crystal, symmetry, case, functional, remark, result, observed
barium nickelate (BaNiO₃), "P6₃mc, hexagonal", -, PBEsol, -, theoretical largest spacing between adjacent energy levels near the Fermi level 1.066 eV; theoretical energy gap between occupied and unoccupied states 1.066 eV, -
Rb₂MnCl₆, "Fm3̄m, cubic", "I_Cl, 1-in-24 replacement", HISS, -, theoretical largest spacing between adjacent energy levels near the Fermi level 1.484 eV; theoretical energy gap between occupied and unoccupied states 1.484 eV; total spin moment m_s of the cell 12 μB; maximum site-projected spin moment 3.541 μB, -
thortveitite (scandium disilicate), -, -, DD-RSH-CAM, -, theoretical largest spacing between adjacent energy levels near the Fermi level 8.846 eV; theoretical energy gap between occupied and unoccupied states 8.846 eV, -
ordered Mg₀.₁₂₅Cd₀.₁₂₅Hg₀.₇₅Se, "Amm2, orthorhombic", "V_Se⁰ (next to 1 Cd and 3 Hg), 32 atoms/cell", HSE06, -, theoretical largest spacing between adjacent energy levels near the Fermi level 1.036 eV; theoretical energy gap between occupied and unoccupied states 1.036 eV, -
majindeite (Mg₂Mo₃O₈), -, "Sr_Mg (4-fold site), 1-in-4 replacement", HSE06, doubtful: this method may have relaxed the cell to another structure than the given one, theoretical largest spacing between adjacent energy levels near the Fermi level 1.810 eV; theoretical energy gap between occupied and unoccupied states 1.810 eV, -
RbCu₂VS₄, "Ama2, orthorhombic", "Tl_Rb, 1-in-4 replacement", HSE06, -, theoretical largest spacing between adjacent energy levels near the Fermi level 2.145 eV; theoretical energy gap between occupied and unoccupied states 2.145 eV, undoped RbCu2VS4 (Ama2): band gap 1.45 eV (optical measurement)
KPO2F2, Pnma, "Ge substituting for P, 1 in 4", HSE06, -, theoretical largest spacing between adjacent energy levels near the Fermi level 3.745 eV; theoretical energy gap between occupied and unoccupied states 2.052 eV; total spin moment m_s of the cell 1 μB; maximum site-projected spin moment 0.453 μB, -
ZnAl₆SnN₈, "P4̄2m, tetragonal", -, PBEsol, -, theoretical largest spacing between adjacent energy levels near the Fermi level 1.893 eV; theoretical energy gap between occupied and unoccupied states 1.893 eV, -
beta-CuCNS, "P6₃mc, hexagonal", "Al_Cu, 1-in-18 replacement", r2SCAN0, -, theoretical largest spacing between adjacent energy levels near the Fermi level 1.451 eV; theoretical energy gap between occupied and unoccupied states 0.000 eV; total spin moment m_s of the cell 2 μB; maximum site-projected spin moment 0.105 μB, undoped CuCNS (P63mc): band gap 3.6 eV
ordered PbSnSe₀.₅Te₁.₅, "C2/m, monoclinic", "Cl_Te (next to 4 Pb and 2 Sn), doped with 8.33% chlorine", HSE06, -, theoretical largest spacing between adjacent energy levels near the Fermi level 0.538 eV; theoretical energy gap between occupied and unoccupied states 0.000 eV, -
zinc telluride (ZnTe), -, -, CAM-B3LYP, -, theoretical largest spacing between adjacent energy levels near the Fermi level 4.794 eV; theoretical energy gap between occupied and unoccupied states 4.794 eV, band gap 2.25 eV (zinc blende)
cinnabar mercury telluride, -, "Sn_Hg, 1-in-12 replacement", r2SCAN+rVV10, -, theoretical largest spacing between adjacent energy levels near the Fermi level 0.390 eV; theoretical energy gap between occupied and unoccupied states 0.390 eV, undoped HgTe (phase not stated): band gap 0.0 eV (zero-gap material)